DFT results

According to DFT-PBEsol, monoclinic AsGaAl₂N₄ (Pm, monoclinic) has a volume per atom of 11.5 Å3/atom.
According to MACE-MPA-0 (machine-learned potential), rhombohedral NbTaLi₂O₆ (R3̄, rhombohedral) (-2.4% biaxial strain in the (0001) plane) has a volume per atom of 10.7 Å3/atom.
At the DFT-PBE level, orthorhombic TiHfGe₂ (Cmmm, orthorhombic) (+1.5% uniaxial strain along [010]) shows a volume per atom of 17.8 Å3/atom.
According to DFT-PBEsol, Ruddlesden–Popper TiLaKO₄ has a volume per atom of 14.0 Å3/atom. In experiments on it, the volume is 14.20 Å³/atom (298 K, diffraction).
According to PET-OMat-S (machine-learned potential), monoclinic Ga₂Al₂SiO₈ (C2/m, monoclinic) (+1.6% uniaxial strain along [100]) has a volume per atom of 10.3 Å3/atom.
According to DFT-PBE, hexagonal TiZrGe₂ (P6̄m2, hexagonal) (started as P3m1) has a volume per atom of 19.1 Å3/atom.
At the PET-OMat-S (machine-learned potential) level, GeSi3O8 (P2/m) (-2.4% uniaxial strain along [100]) shows a volume per atom of 8.4 Å3/atom.
According to PET-OMat-S (machine-learned potential), monoclinic Ga₂ScPO₇ (Cm, monoclinic) (-0.75% uniaxial strain along [010]) has a volume per atom of 12.1 Å3/atom.
According to DFT-PBEsol, MnP-type NiSi (Pnma) (+1% biaxial strain in the (001) plane) has a volume per atom of 11.9 Å3/atom. In experiments on unstrained NiSi (Pnma), the volume is 12.15 Å³/atom (diffraction).
According to PET-MAD-S 1.6 (machine-learned potential), rhombohedral InScN₂ (R3̄m, rhombohedral) has a volume per atom of 11.9 Å3/atom.
At the DFT-r2SCAN level, Mg6SeTe5 (Cmmm) shows a volume per atom of 25.4 Å3/atom.
According to GFN1-xTB (tight binding), rhombohedral GeSi₃C₄ (R3m, rhombohedral) (remark: doubtful: it relaxed to a cell whose proportions differ from the given one's by over 8%) has a volume per atom of 12.4 Å3/atom.
According to PET-OMAD-S+D3(BJ) (machine-learned potential), cubic GaInSb₂ (F4̄3m, cubic) has a volume per atom of 30.4 Å3/atom.
According to DFT-PBE, rhombohedral GaBAsSb (R3m, rhombohedral) has a volume per atom of 21.1 Å3/atom.
At the DFT (LDA) level, tetragonal TiGe₂ (titanium digermanide) (I4/mmm, tetragonal) shows a volume per atom of 16.3 Å3/atom. When TiGe2 (Fddd) is measured, the volume is 15.97 Å³/atom (diffraction).
According to DFT-PBE, tetragonal VMoN₂ (P4/mmm, tetragonal) has a volume per atom of 9.6 Å3/atom.